At the HSE06@PBE level, the (110) surface of ZnTe (10.9 Å thick layer) shows an E_vac − E_CBM of 3.3 eV. Measurements on ZnTe (F-43m) find an electron affinity of 3.53 eV.
According to rev-vdW-DF2, a (110) surface slab of PbS (approx. thickness 8 Å, Zn instead of the outermost Pb) has an E_vac − E_CBM of 5.3 eV.
According to DFT (PBE), the (10-10) surface of wurtzite GaN (space group P63mc) (8.4 Å film) has an E_vac − E_CBM of 4.2 eV. In experiments on the (10-10) surface of GaN (P63mc), the electron affinity is 4.06 eV ((10-10) face, scanning tunnelling spectroscopy in vacuum).
At the PBEsol+D3(BJ) level, the (10-10) surface of Ga5AlN6 (space group P31m) (9.5 Å thick layer) shows an E_vac − E_CBM of 3.8 eV.
At the AM05 level, the (010) surface of Sc2In2AlN5 (space group Imm2) (9.2 Å thick layer) shows an E_vac − E_CBM of 3.0 eV.
According to DFT (PBEsol), the (11-20) surface of B2NP (space group P3m1) (8.6 Å film) has an E_vac − E_CBM of 4.0 eV.
According to DFT-LDA, the (010) surface of Ge2Sb2Te5 (space group Cm) (6.0 Å thick layer) has an E_vac − E_CBM of 4.1 eV.
According to HSE06@PBE, the (11-20) surface of Zn3SSe2 (space group P3m1) (8.0 Å film) has an E_vac − E_CBM of 3.6 eV.
According to DFT-LDA, a sheet of orthorhombic GeS (space group Pnma) (2 layers) has an E_vac − E_CBM of 3.6 eV. Experimentally, GeS (Pnma) has an electron affinity of 4.11 eV (photoemission ionisation energy minus band gap).
According to HSE06 hybrid DFT, a sheet of In3Al2GaSe6 (remark: doubtful) has an E_vac − E_CBM of 4.0 eV.
At the TPSS level, a (110) film of MgO (about 7 Å thick, with Zn for the outermost Mg) shows an E_vac − E_CBM of 4.5 eV.
According to DFT (PBEsol), the (001) surface of GeSi2 (space group C2/m) (H-passivated thin film, t = 10.0 Å) has an E_vac − E_CBM of 3.7 eV.
According to rSCAN, an ultrathin sheet of Hf2SnS6 (space group C2/m) (2 ML) has an E_vac − E_CBM of 5.6 eV.
At the HSE06 hybrid DFT level, the (110) surface of GaSb (4.4 Å thick layer) shows an E_vac − E_CBM of 3.6 eV. When it is measured, the electron affinity is 4.06 eV (single crystal, (110) face, photoelectric threshold minus gap).
At the DFT (PBE) level, the (110) surface of stishovite (SiO2) (space group P42/mnm) (5.9 Å thick layer) shows an E_vac − E_CBM of 4.1 eV. In experiments on SiO2 (phase not stated), the electron affinity is 0.9 eV.
At the HSE06 hybrid DFT level, the (10-10) surface of Pb6S5Se (space group P-3m1) (7.3 Å film) shows an E_vac − E_CBM of 4.0 eV.
According to DFT-LDA, the (11-20) surface of CaAl2Si2 (space group P-3m1) (4.1 Å thick layer) has an E_vac − E_CBM of 3.6 eV.
According to MS2, the (111) surface of Li2O (space group Fm-3m) (13.2 Å film) has an E_vac − E_CBM of 0.8 eV.
At the r2SCAN meta-GGA level, the (100) surface of Mg5Zn2O7 (space group C2/m) (9.4 Å thick layer) shows an E_vac − E_CBM of 2.2 eV.
According to PBEsol+D3(BJ), a (110) surface slab of CdTe (approx. thickness 12 Å, S instead of the outermost Te) has an E_vac − E_CBM of 4.7 eV.
At the PBE+D3(BJ) level, a sheet of BiSbTe3 (space group P2/m) (1 layer) shows an E_vac − E_CBM of 4.2 eV.
According to RPBE, the (100) surface of HfO2 (space group P42/nmc) (8.9 Å thick layer) has an E_vac − E_CBM of 1.7 eV. In the lab, HfO2 (phase not stated) shows an electron affinity of 2.5 eV.
According to HSE06@PBE, an ultrathin sheet of SnGeS2Se2 (space group C2/m) (2 ML) has an E_vac − E_CBM of 5.4 eV.
According to PBE0@PBE, an ultrathin sheet of HfSSe (space group P2/m) (2 ML) has an E_vac − E_CBM of 4.6 eV.